Simulation summary

hexagonal Al2CuRu (P63mc, no. 186) was studied in MACE-MPA-0 (machine-learned potential), where its average volume per atom equals 14.6 Å³/atom.

Be2CuAlTe4 (I-42m) (at 1.5 GPa) was studied in HISS, where its average volume per atom equals 24.2 Å³/atom.

WC-type ruthenium monoboride (under biaxial strain of +1% in the (10-10) plane) was studied in AM05, where its average volume per atom equals 10.0 Å³/atom.

Within HISS, hexagonal GeInTi6 (P-6m2, no. 187) is found to have an average volume per atom of 16.6 Å³/atom.

Experiment gives BaAl2Si2O8 (P21/c) a volume of 14.35 Å³/atom (diffraction). Within PET-OMAD-S (machine-learned potential), α-hexacelsian (barium aluminosilicate) is found to have an average volume per atom of 14.7 Å³/atom.

Ba2ZnIn (Fm-3m) was studied in LDA, where its average volume per atom equals 33.1 Å³/atom.

Within r²SCAN, Si4GeSn3 (Cm) (-3% uniaxial strain along [100]) is found to have an average volume per atom of 25.1 Å³/atom.

TaNbNi2 (P4/mmm) was studied in rSCAN, where its average volume per atom equals 14.0 Å³/atom.

orthorhombic CGe2Sn5 (Amm2, no. 38) was studied in GGA-PBEsol, where its average volume per atom equals 26.8 Å³/atom.

tetragonal LaMg2Sr (P4/mmm, no. 123) was studied in MACE-MPA-0 (machine-learned potential), where its average volume per atom equals 33.6 Å³/atom.

trigonal CuIO6Sr (P312, no. 149) (uniaxial strain ∥ [1-100]: +1.5%) was studied in HISS, where its average volume per atom equals 13.4 Å³/atom.

Within GGA-PBEsol, orthorhombic CuMgTe2 (Amm2, no. 38) is found to have an average volume per atom of 23.6 Å³/atom.

triclinic Cl4PdPtS4 (P-1, no. 2) was studied in r2SCAN+D3(BJ), where its average volume per atom equals 20.7 Å³/atom.

Within r²SCAN, tetragonal BaGe3Pd (I4mm, no. 107) (uniaxial strain ∥ [110]: -2%) is found to have an average volume per atom of 21.6 Å³/atom.

tetragonal NbTiZn6 (P4/mmm, no. 123) was studied in r²SCAN, where its average volume per atom equals 14.7 Å³/atom.

Within WC, tetragonal AlCaGa3 (I4mm, no. 107) is found to have an average volume per atom of 20.2 Å³/atom.

Within r²SCAN, monoclinic In2N5Sc2Y (C2/m, no. 12) is found to have an average volume per atom of 12.5 Å³/atom.

Within PET-OMat-S (machine-learned potential), trigonal O6PbSrW (P312, no. 149) is found to have an average volume per atom of 15.9 Å³/atom.

Within HISS, Ra2ZnWO6 (Fm-3m) is found to have an average volume per atom of 13.8 Å³/atom.

Within SCAN, tetragonal FeLa3Sb (P4mm, no. 99) is found to have an average volume per atom of 28.3 Å³/atom.

orthorhombic B3N2P (Imm2, no. 44) was studied in BLYP, where its average volume per atom equals 8.1 Å³/atom.

CaNi3Zn2 (P6/mmm) was studied in r²SCAN, where its average volume per atom equals 14.5 Å³/atom.

As measured, unstrained Ga2O3 (C2/m) has a volume of 10.44 Å³/atom (273 K, diffraction). Within SevenNet-l3i5 (machine-learned potential), β-gallium(III) oxide (under biaxial strain of +1% in the (001) plane) is found to have an average volume per atom of 11.1 Å³/atom.

Within rVV10, rhombohedral S2SeSn3Te3 (R3, no. 146) is found to have an average volume per atom of 28.8 Å³/atom.

Within r2SCAN+rVV10, monoclinic WOBr3 (tungsten oxytribromide) (C2/m, no. 12) (uniaxial strain ∥ [100]: +1%) is found to have an average volume per atom of 24.9 Å³/atom.

tetragonal AuNRhSr2 (P4/mmm, no. 123) was studied in LDA, where its average volume per atom equals 20.6 Å³/atom.

Within Tersoff (force field), tetragonal C3Si5 (I-42m, no. 121) (uniaxial strain ∥ [001]: -1.5%) is found to have an average volume per atom of 12.4 Å³/atom.

tetragonal BaCo2Ge2 (I4/mmm, no. 139) was studied in MACE-MPA-0 (machine-learned potential), where its average volume per atom equals 20.4 Å³/atom.

Within GGA-PBEsol, tetragonal Ni2Sc3Zn (P4/mmm, no. 123) is found to have an average volume per atom of 16.1 Å³/atom.

Within MACE-MPA-0+D3(BJ) (machine-learned potential), monoclinic HfMgN4TiZn (P2/m, no. 10) (under biaxial strain of +1.2% in the (001) plane) is found to have an average volume per atom of 10.5 Å³/atom.

monoclinic HfSe4Sn (P2/m, no. 10) was studied in rVV10, where its average volume per atom equals 26.7 Å³/atom.

Within GGA-PBEsol, monoclinic Ge2MoSi2W (C2/m, no. 12) is found to have an average volume per atom of 14.1 Å³/atom.